DFT results

Calculations on C6H8B2O4 (space group P-1) (+2.4% biaxial strain in the (010) plane) with rVV10 yield a volume per atom of 9.0 Å^3/atom. Experiment gives unstrained C6H8B2O4 (P-1) a volume of 9.30 Å³/atom (293 K, diffraction). Calculations on AsCl5 (space group P63/mmc) (on the lattice of SbCl5) with r2SCAN+D3(BJ) (remark: doubtful) yield a hole eff. mass (directional harmonic avg.) of 4.427 m_e. Calculations on MgMn4Se2Te3 (space group I-4m2) (spins alternating (100) planes) with r²SCAN yield a maximum local spin moment of 4.390 Bohr magnetons and an energy relative to the FM-initialized state of -89.03 meV per Mn atom. With vdW-DF-C09, we obtain for YAlCO (space group R-3m) (-0.8% uniaxial strain along [11-20]) (remark: doubtful) an electron band mass of 0.36 m_e. Calculations on the nickel boride Ni5B2 (space group Cmmm) (spins ferromagnetic) with GGA-PBEsol yield a volume per atom of 9.0 Å^3/atom. Calculations on S (space group P2_1/c) (-3.6% biaxial strain in the (100) plane) with PET-OMat-S+D3(BJ) (machine-learned potential) yield a volume per atom of 22.4 Å^3/atom. In the lab, unstrained S (P21/c) shows a volume of 24.41 Å³/atom (diffraction). Calculations on the barium yttrium bismuth oxide Ba4YBiO8 (space group Cmmm) with DD-r2SCANH yield a calculated min. direct gap of 4.233 eV. Calculations on the cadmium manganese selenide CdMnSe2 (space group Cm) (+1.6% biaxial strain in the (001) plane) with DFT-LDA (remark: doubtful) yield a hole eff. mass (directional harmonic avg.) of 0.317 m_e. With HSEsol, we obtain for ordered Ba0.25Sr0.5Ca0.25MgCoGe2 (space group I4/mmm) a calculated energy gap of 0.00 eV. With GGA-PBEsol, we obtain for HfTiRuFe (space group P4mm) an enthalpy of formation of -0.56 eV per atom. With BEEF-vdW, we obtain for the scandium gallium fluoride Sc2GaF9 (space group P-3m1) (-3.6% uniaxial strain along [0001], other dimensions held) (remark: doubtful) a hole eff. mass (directional harmonic avg.) of 3.228 m_e. With vdW-DF-cx, we obtain for C4H8CuN2O4 (space group P2_1/c) (at 6 GPa) a maximum local spin moment of 0.579 Bohr magnetons. Calculations on CuSiF6 (space group P-1) with GGA-PBEsol yield an enthalpy of formation of -2.51 eV per atom. With SevenNet-l3i5 (machine-learned potential), we obtain for the molybdenum titanium chromium nitride Mo2TiCrN4 (space group Imma) a lowest q = 0 optical phonon frequency ν_opt (minus sign if imaginary) of -183.8 cm^-1. Calculations on SiCl2F3I (space group Cmce) (at 0.5 GPa) with HSE12s+SOC yield a calculated min. direct gap of 3.693 eV and a hole eff. mass (directional harmonic avg.) of 1.297 m_e. With GGA-PBEsol, we obtain for Nb2Co4Pt3 (space group P-3m1) a calculated energy gap of 0.00 eV. Calculations on Gd4BiSbO4 (space group P4/mmm) with HSE yield a density of electronic states g(E) within roughly 0.2 eV on either side of the Fermi level of 0.118 states/eV per atom, a spin polarization P close to the Fermi level of -1.02 % and a maximum local spin moment of 6.934 Bohr magnetons. Calculations on In3Se2S (space group P3m1) with HSE06+D3(BJ) yield a volume per atom of 27.1 Å^3/atom. Calculations on the Na-Sr-Hg-Bi compound NaSrHgBi (space group F-43m) (-3% biaxial strain in the (001) plane) with HSE yield an electron band mass of 0.19 m_e. Calculations on the U-Os-Ga compound UOsGa5 (space group P4/mmm) (+3% biaxial strain in the (100) plane) with HSE yield a calculated energy gap of 0.00 eV. Calculations on the Nb-V-Co compound Nb4VCo5 (space group P4/mmm) with GGA-PBEsol yield an enthalpy of formation of -0.11 eV per atom. Calculations on KHS (space group Pmc21) with PBEsol+D3(BJ) (remark: doubtful) yield a hole eff. mass (directional harmonic avg.) of 4.164 m_e. With BEEF-vdW, we obtain for the Mg-Sc-Pd-Pt compound Mg2Sc2Pd3Pt9 (space group Cm) (Cm order with 33% unlike pairs) (remark: doubtful: it includes the strain energy of another functional's geometry) an enthalpy of formation of -0.74 eV per atom. Calculations on ordered K0.5Rb0.5UO3 (space group Fm-3m) (+3% uniaxial strain along [111]) with HSE yield a maximum local spin moment of 0.878 Bohr magnetons.